HfAuCuIn (space group F-43m) by PET-OMAD-S (machine-learned potential) -> average volume per atom 17.4 A^3/atom
cubic zinc sulfide, under biaxial strain of +0.8% in the (110) plane by HSE06 hybrid DFT -> average volume per atom 20.1 A^3/atom [expt.: unstrained ZnS (F-43m): volume = 20.51 Å³/atom (diffraction)]
BaCaW2O8 (space group I-4m2) by DFT (PBEsol) -> average volume per atom 17.0 A^3/atom
inverse perovskite La3InO, +2.25% [110] uniaxial strain by SevenNet-l3i5 (machine-learned potential) -> average volume per atom 26.9 A^3/atom
SnHfO3 (tin hafnium oxide) (space group R3m) by HSE06 hybrid DFT -> average volume per atom 14.4 A^3/atom
MgY2InO (magnesium yttrium indium oxide) (space group P4/mmm) by HSE06 hybrid DFT -> average volume per atom 22.0 A^3/atom
gallium(III) selenide (Ga2Se3) (space group Cmc2_1) by vdW-DF3-opt1 -> average volume per atom 23.1 A^3/atom [expt.: Ga2Se3 (Cc): volume = 24.56 Å³/atom (diffraction)]
AlB2N3 (space group Cmc2_1), under biaxial strain of +1% in the (001) plane by r2SCAN meta-GGA -> average volume per atom 7.3 A^3/atom
BeCdGe2As4 (space group I-4) by HISS -> average volume per atom 22.1 A^3/atom
ordered Sn1.25Si0.75Pb (space group P3m1) by DFT-LDA -> average volume per atom 32.1 A^3/atom
La-Au-Sn compound LaAuSn (space group P6_3mc) by r2SCAN+D3(BJ) -> average volume per atom 25.8 A^3/atom
LaWN3 (space group Pmc21) by r2SCAN meta-GGA -> average volume per atom 13.1 A^3/atom
K2Cd2F4BrCl (space group I4mm) by vdW-DF3-opt2 -> average volume per atom 22.0 A^3/atom
GeSiC (space group P3m1), -3% uniaxial strain along [0001] by HSE06 hybrid DFT -> average volume per atom 13.8 A^3/atom
Sr-Rh-Zn compound Sr2RhZn (space group Amm2) by DFT (PBEsol) -> average volume per atom 27.1 A^3/atom
Zr-Ag-In compound ZrAgIn (space group Cmcm) by r2SCAN meta-GGA -> average volume per atom 20.4 A^3/atom
ordered Ge0.8Sn0.2 (space group C2/m) by GFN1-xTB (tight binding) -> average volume per atom 25.7 A^3/atom
RuPtZnAl (space group F-43m) by HSE06 hybrid DFT -> average volume per atom 13.5 A^3/atom
Rb3CuI2 (rubidium copper iodide) (space group Immm) by DFT (PBEsol) -> average volume per atom 46.7 A^3/atom
Sr-Ag compound SrAg5 (space group F-43m), under 0.5 GPa pressure by PET-OMat-S (machine-learned potential) -> average volume per atom 21.3 A^3/atom [expt.: SrAg5 (P6/mmm) at ambient pressure: volume = 21.29 Å³/atom (diffraction)]
Rh-In-Sn compound Rh2In2Sn (space group P-3m1), under biaxial strain of +1.5% in the (0001) plane by mBEEF -> average volume per atom 19.3 A^3/atom
Pd-Cu-Zn compound Pd2CuZn5 (space group I4/mmm) by DFT (PBEsol) -> average volume per atom 13.4 A^3/atom
Mg7In (space group Fm-3m) by DFT-LDA -> average volume per atom 21.6 A^3/atom
Cu2Al2SeS3 (space group C2) by HSE06 hybrid DFT -> average volume per atom 19.4 A^3/atom
Rb2MgGeTe4 (space group I-42m) by DFT (PBEsol) -> average volume per atom 34.0 A^3/atom
Zr2ZnSi (zirconium zinc silicide) (space group P4/mmm) by DFT (PBEsol) -> average volume per atom 17.5 A^3/atom
BN (space group P-6m2), -3% uniaxial strain along [1-100] by rVV10 -> average volume per atom 8.9 A^3/atom [expt.: unstrained BN (F-43m): volume = 5.91 Å³/atom (diffraction)]
Pt-Sn compound Pt5Sn2 (space group P4/mmm) by r2SCAN meta-GGA -> average volume per atom 17.6 A^3/atom
3R-NbSe2 (space group R3m) by optB88-vdW -> average volume per atom 23.0 A^3/atom [expt.: volume = 21.62 Å³/atom (diffraction)]
cadmium diphosphide (CdP2) (space group Pna2_1) by DFT (PBEsol) -> average volume per atom 22.8 A^3/atom [expt.: volume = 23.07 Å³/atom (diffraction)]
Cd5PbSe4Te2 (space group P3m1) by PET-OMat-S (machine-learned potential) -> average volume per atom 33.7 A^3/atom
ordered Ta1.5Nb2.5Au (space group Amm2), under 2 GPa pressure by r2SCAN meta-GGA -> average volume per atom 17.6 A^3/atom